Calculated properties

crystal	symmetry	system	measured	theory	remark	atomic volume [A^3/atom]
rhombohedral Ge3C	R3m, rhombohedral	-	-	GFN1-xTB (tight binding)	-	18.6
tetragonal BaTi2HfO6	P4/mmm, tetragonal	-	-	MACE-MPA-0 (machine-learned potential)	-	12.2
tetragonal Cd2InSbO2	I4/mmm, tetragonal	at 5 GPa	-	WC	-	17.6
monoclinic Cd3Hg3SeTe5	Cm, monoclinic	uniaxially strained by +1% along [100]	-	PBEsol	-	33.6
monoclinic MnFe5Sn2Ge2	Cm, monoclinic	uniaxially strained by +1% along [100]	-	MACE-MPA-0 (machine-learned potential)	-	15.2
monoclinic Sn2GeSi	C2/m, monoclinic	-	-	LDA	-	26.2
NaBaCeAsO6	F-43m	-1.5% biaxial strain in the (001) plane	-	PET-OMat-S (machine-learned potential)	-	13.7
cubic K	Fm-3m, cubic	-	K (Im-3m): volume 72.23 Å³/atom (78 K, diffraction)	SevenNet-l3i5 (machine-learned potential)	-	75.0
hexagonal LaNiLi	P-62m, hexagonal	-	-	PBE	-	20.8
monoclinic SnPtTe4	P2/m, monoclinic	-	-	LDA	-	26.9
La3Al	Pm-3m	-	-	optB88-vdW	-	32.0
hexagonal NbMo3S8	P-6m2, hexagonal	uniaxially strained by -0.75% along [0001]	-	GFN1-xTB (tight binding)	doubtful: it relaxed to a cell whose proportions differ from the given one's by over 8%	17.3